Calculated properties

ZrTiC (space group Pmmn)
functional: DFT-r2SCAN
shear elastic modulus: 86.0 GPa
Young's modulus of elasticity: 213 GPa
Poisson's ratio: 0.24
volumetric mass density: 5.46 g/cc
bulk modulus B: 129 GPa
elastic anisotropy index Aᵁ: 0.54

C₁₀H₉NO₄ (space group P1̄)
functional: r2SCAN+rVV10
shear elastic modulus: 6.5 GPa
Young's modulus of elasticity: 17.1 GPa
Poisson's ratio: 0.32
volumetric mass density: 1.57 g/cc
bulk modulus B: 13.4 GPa
elastic anisotropy index Aᵁ: 7.9

La4Ge2As (space group I-42d)
functional: DFT-r2SCAN
shear elastic modulus: 28.7 GPa
Young's modulus of elasticity: 73.5 GPa
Poisson's ratio: 0.28
volumetric mass density: 6.33 g/cc
bulk modulus B: 56.0 GPa
elastic anisotropy index Aᵁ: 0.12

YNb₆Sn₆ (space group P6/mmm)
functional: DFT-r2SCAN
shear elastic modulus: 81.2 GPa
Young's modulus of elasticity: 200 GPa
Poisson's ratio: 0.23
volumetric mass density: 8.11 g/cc
bulk modulus B: 125 GPa
elastic anisotropy index Aᵁ: 0.03

C2H3AgN6O2 (space group P21/c)
functional: r2SCAN+rVV10
shear elastic modulus: 12.9 GPa
Young's modulus of elasticity: 34.0 GPa
Poisson's ratio: 0.31
volumetric mass density: 3.07 g/cc
bulk modulus B: 26.1 GPa
elastic anisotropy index Aᵁ: 6.1

Mn₂Pd₃Pt₃ (space group Pmmm)
functional: DFT-r2SCAN
shear elastic modulus: 68.4 GPa
Young's modulus of elasticity: 183 GPa
Poisson's ratio: 0.34
volumetric mass density: 14.1 g/cc
bulk modulus B: 190 GPa
elastic anisotropy index Aᵁ: 0.69

Mg2Mn3O8 (space group C2/m)
functional: r2SCAN+U
shear elastic modulus: 50.8 GPa
Young's modulus of elasticity: 136 GPa
Poisson's ratio: 0.34
volumetric mass density: 4.31 g/cc
bulk modulus B: 123 GPa
elastic anisotropy index Aᵁ: 9.7

Sr₂Pt₄Si₃Sb (space group P4̄m2)
functional: DFT-r2SCAN
shear elastic modulus: 36.8 GPa
Young's modulus of elasticity: 100 GPa
Poisson's ratio: 0.36
volumetric mass density: 9.87 g/cc
bulk modulus B: 120 GPa
elastic anisotropy index Aᵁ: 0.62

Ta₂Pd₉Cu (space group P4/mmm)
functional: DFT-r2SCAN
shear elastic modulus: 87.6 GPa
Young's modulus of elasticity: 230 GPa
Poisson's ratio: 0.31
volumetric mass density: 12.8 g/cc
bulk modulus B: 202 GPa
elastic anisotropy index Aᵁ: 0.39

Sr₂MnGaS₅ (space group P1)
functional: DFT-r2SCAN
shear elastic modulus: 26.6 GPa
Young's modulus of elasticity: 67.2 GPa
Poisson's ratio: 0.26
volumetric mass density: 3.77 g/cc
bulk modulus B: 47.1 GPa
elastic anisotropy index Aᵁ: 0.55

BeS (beryllium sulfide) (space group P6₃mc)
functional: DFT-r2SCAN
shear elastic modulus: 70.0 GPa
Young's modulus of elasticity: 169 GPa
Poisson's ratio: 0.21
volumetric mass density: 2.36 g/cc
bulk modulus B: 97.4 GPa
elastic anisotropy index Aᵁ: 0.08
experiment: BeS (F-43m): bulk modulus = 105 GPa; BeS (ZnS type, F-43m): density = 2.36 g/cm³

ScSi₂ (scandium disilicide) (space group I4₁/amd)
functional: DFT-r2SCAN
shear elastic modulus: 72.7 GPa
Young's modulus of elasticity: 173 GPa
Poisson's ratio: 0.19
volumetric mass density: 3.32 g/cc
bulk modulus B: 86.7 GPa
elastic anisotropy index Aᵁ: 0.93

Zn2SnSb2 (space group I4cm)
functional: r2SCAN+rVV10
shear elastic modulus: 24.7 GPa
Young's modulus of elasticity: 64.1 GPa
Poisson's ratio: 0.30
volumetric mass density: 6.54 g/cc
bulk modulus B: 53.1 GPa
elastic anisotropy index Aᵁ: 0.20

Zr3NiCu2Al3 (space group P-62m)
functional: DFT-r2SCAN
shear elastic modulus: 78.1 GPa
Young's modulus of elasticity: 197 GPa
Poisson's ratio: 0.26
volumetric mass density: 6.13 g/cc
bulk modulus B: 137 GPa
elastic anisotropy index Aᵁ: 0.66

SmRh2B2C (space group I4/mmm)
functional: DFT-r2SCAN
shear elastic modulus: 61.1 GPa
Young's modulus of elasticity: 167 GPa
Poisson's ratio: 0.37
volumetric mass density: 8.65 g/cc
bulk modulus B: 211 GPa
elastic anisotropy index Aᵁ: 1.6

Ti₃AuCN (space group P3̄m1)
functional: DFT-r2SCAN
shear elastic modulus: 101 GPa
Young's modulus of elasticity: 260 GPa
Poisson's ratio: 0.28
volumetric mass density: 8.21 g/cc
bulk modulus B: 201 GPa
elastic anisotropy index Aᵁ: 0.29

CdZnTeSe (space group R3m)
functional: r2SCAN+rVV10
shear elastic modulus: 18.2 GPa
Young's modulus of elasticity: 48.6 GPa
Poisson's ratio: 0.34
volumetric mass density: 5.65 g/cc
bulk modulus B: 49.8 GPa
elastic anisotropy index Aᵁ: 0.92

Sr₄YSe₅ (space group I4/m)
functional: r2SCAN+rVV10
shear elastic modulus: 34.6 GPa
Young's modulus of elasticity: 85.3 GPa
Poisson's ratio: 0.23
volumetric mass density: 4.85 g/cc
bulk modulus B: 53.5 GPa
elastic anisotropy index Aᵁ: 0.98

AgCuCdSiSe₄ (space group I4̄)
functional: DFT-r2SCAN
shear elastic modulus: 19.7 GPa
Young's modulus of elasticity: 53.3 GPa
Poisson's ratio: 0.35
volumetric mass density: 5.44 g/cc
bulk modulus B: 60.7 GPa
elastic anisotropy index Aᵁ: 0.73

Y₆SnTe₃Se₂ (space group C2/m)
functional: r2SCAN+rVV10
shear elastic modulus: 38.7 GPa
Young's modulus of elasticity: 97.9 GPa
Poisson's ratio: 0.26
volumetric mass density: 6.02 g/cc
bulk modulus B: 69.3 GPa
elastic anisotropy index Aᵁ: 1.8

ScSe₅ (space group Cmcm)
functional: r2SCAN+rVV10
shear elastic modulus: 9.7 GPa
Young's modulus of elasticity: 26.1 GPa
Poisson's ratio: 0.35
volumetric mass density: 4.73 g/cc
bulk modulus B: 24.9 GPa
elastic anisotropy index Aᵁ: 7.5

hexagonal elpasolite Cs₂NaGaF₆
functional: DFT-r2SCAN
shear elastic modulus: 20.1 GPa
Young's modulus of elasticity: 51.7 GPa
Poisson's ratio: 0.28
volumetric mass density: 4.65 g/cc
bulk modulus B: 39.7 GPa
elastic anisotropy index Aᵁ: 0.09

Mg2PdSi2 (space group C2/m)
functional: DFT-r2SCAN
shear elastic modulus: 35.2 GPa
Young's modulus of elasticity: 94.0 GPa
Poisson's ratio: 0.33
volumetric mass density: 4.10 g/cc
bulk modulus B: 93.3 GPa
elastic anisotropy index Aᵁ: 1.8

V₅RuGa₂ (space group P4̄m2)
functional: DFT-r2SCAN
shear elastic modulus: 89.2 GPa
Young's modulus of elasticity: 233 GPa
Poisson's ratio: 0.31
volumetric mass density: 7.73 g/cc
bulk modulus B: 202 GPa
elastic anisotropy index Aᵁ: 0.28

Te₄O₉ (space group R3̄)
functional: r2SCAN+rVV10
shear elastic modulus: 29.9 GPa
Young's modulus of elasticity: 75.4 GPa
Poisson's ratio: 0.26
volumetric mass density: 5.98 g/cc
bulk modulus B: 44.4 GPa
elastic anisotropy index Aᵁ: 2.1
experiment: density = 5.9 g/cm³ (single crystal)

Li4Al3Ge3O12I (space group P-43n)
functional: DFT-r2SCAN
shear elastic modulus: 30.3 GPa
Young's modulus of elasticity: 77.2 GPa
Poisson's ratio: 0.28
volumetric mass density: 3.23 g/cc
bulk modulus B: 57.2 GPa
elastic anisotropy index Aᵁ: 0.63

Mg₄GaBi₂ (space group P1)
functional: DFT-r2SCAN
shear elastic modulus: 13.2 GPa
Young's modulus of elasticity: 35.1 GPa
Poisson's ratio: 0.33
volumetric mass density: 5.63 g/cc
bulk modulus B: 32.2 GPa
elastic anisotropy index Aᵁ: 1.3

ScRhB₄ (space group Cmmm)
functional: DFT-r2SCAN
shear elastic modulus: 157 GPa
Young's modulus of elasticity: 385 GPa
Poisson's ratio: 0.23
volumetric mass density: 5.60 g/cc
bulk modulus B: 235 GPa
elastic anisotropy index Aᵁ: 0.31

AgCoTe₄ (space group C2/m)
functional: r2SCAN+rVV10
shear elastic modulus: 27.2 GPa
Young's modulus of elasticity: 68.9 GPa
Poisson's ratio: 0.26
volumetric mass density: 7.53 g/cc
bulk modulus B: 47.7 GPa
elastic anisotropy index Aᵁ: 0.69

Ag2Sn3Se8 (space group C2/m)
functional: r2SCAN+rVV10
shear elastic modulus: 15.1 GPa
Young's modulus of elasticity: 41.1 GPa
Poisson's ratio: 0.36
volumetric mass density: 6.00 g/cc
bulk modulus B: 46.5 GPa
elastic anisotropy index Aᵁ: 3.4

HgBeS₂ (space group P4̄m2)
functional: DFT-r2SCAN
shear elastic modulus: 30.8 GPa
Young's modulus of elasticity: 81.4 GPa
Poisson's ratio: 0.32
volumetric mass density: 5.83 g/cc
bulk modulus B: 74.6 GPa
elastic anisotropy index Aᵁ: 0.42

TmPtSi (space group Pnma)
functional: DFT-r2SCAN
shear elastic modulus: 70.7 GPa
Young's modulus of elasticity: 183 GPa
Poisson's ratio: 0.30
volumetric mass density: 12.1 g/cc
bulk modulus B: 147 GPa
elastic anisotropy index Aᵁ: 0.29